Calculated properties

Compound, Symmetry, System, Theory, Remark, Result, experiment
ordered Mg2Si0.25Ge0.75, Pm-3m, "bismuth replacing germanium (BiGe), on 1 of 6 sublattice sites", PBEsol, -, substitution energy 0.53 eV, -
Ag4Al3, I4mm, -, HSE06, -, density of states within about 0.4 eV of the Fermi level 0.287 states/eV per atom, -
YRuZn2, I4/mmm, "neutral Zn vacancy, 32-atom cell, from the pure elements", optPBE-vdW, doubtful: it includes the strain energy of another functional's geometry, defect formation energy 0.70 eV, -
CoPtF6, R-3, "Cr substituting for Co, 1 in 4", WC, -, net spin moment of the cell 11 μB; largest spin moment on one atom 2.654 μB, -
Zn3V2O8, Cmce, -, HSE06, -, calculated widest gap near the Fermi level 4.507 eV; calculated gap between filled and empty levels 4.507 eV, "band gap = 2.96 eV (powder, UV-vis absorption edge with integrating sphere)"
Fe7Pt, Im-3m, "neutral iron vacancy defect (VFe) (next to 8 Fe), Pt-rich environment, 32 atoms per supercell", GAM, doubtful: it includes the strain energy of another functional's geometry, defect formation energy 2.61 eV, -
TiSnS4, P2_1/c, -, LDA, -, volume 18.5 Å³/atom, -
SrMnBi2, C2, "neutral manganese vacancy defect (VMn) (site 2 of 2), supercell size: 32 atoms", HISS, doubtful, calculated gap between filled and empty levels 0.021 eV; net spin moment of the cell 7 μB, -
Sc3Zr, C2/m, "Lu substituting for Sc (site 1 of 3), 1 in 24", r2SCAN, -, lattice constant a 6.539 Å; lattice constant b 6.538 Å; lattice constant c 9.655 Å; mean distance from the doped site to its 12 nearest neighbours 3.271 Å; change in volume per atom 0.496 %, -
InSb (indium antimonide), Cmcm, "gallium replacing indium (GaIn) (site 1 of 2), with 16.7% gallium", SOGGA, -, density of states within about 0.4 eV of the Fermi level 0.415 states/eV per atom, -
HfPdCuGa, F-43m, -, PBEsol, -, elastic constant C44 50.89 GPa; Poisson's ratio (Hill average) 0.431, -
CoV, -, "film, in (110) orientation,, ~10 Å thick, outermost Co replaced by Fe", PBEsol, doubtful, net moment 0.50 μB/atom, -